First-principles data

## AlN (Fm-3m), -1% uniaxial strain along [111]
PBEsol+D3 results
average volume per atom: 8.2 Å³/atom
expt.: unstrained AlN (P63mc): volume 10.43 Å³/atom (diffraction)

## SnZrSrBaO6 (F-43m), +1% biaxial strain in the (001) plane
rigid-ion Morse (force field) results
average volume per atom: 14.4 Å³/atom